jadeite (NaAlSi2O6) (C2/c): theory against experiment

Volume: calculated: SevenNet-0 (machine-learned potential) 10.42 Å³/atom; MACE-MPA-0 (machine-learned potential) 10.48 Å³/atom; the RPA on the volume (on PBEsol's orbitals) 10.16 Å³/atom; PBE 10.44 Å³/atom; r2SCAN 10.06 Å³/atom; PET-OMat-S+D3(BJ) (machine-learned potential) 10.16 Å³/atom; PBEsol 10.16 Å³/atom; r2SCAN+rVV10 9.95 Å³/atom | expt.: 10.04 Å³/atom (222 K, diffraction)
Transverse speed of sound: calculated: r2SCAN 5.15 km/s | expt.: 5.35 km/s (jadeite, 298 K, Voigt-Reuss-Hill average); 4.75 km/s (jadeite); 5.03 km/s (pyroxene (jadeite)); 5.05 km/s (Voigt-Reuss-Hill average of measured elastic constants)
Static dielectric constant: calculated: PBE 7.574; r2SCAN 7.1 | expt.: 10 (jadeite, 298 K)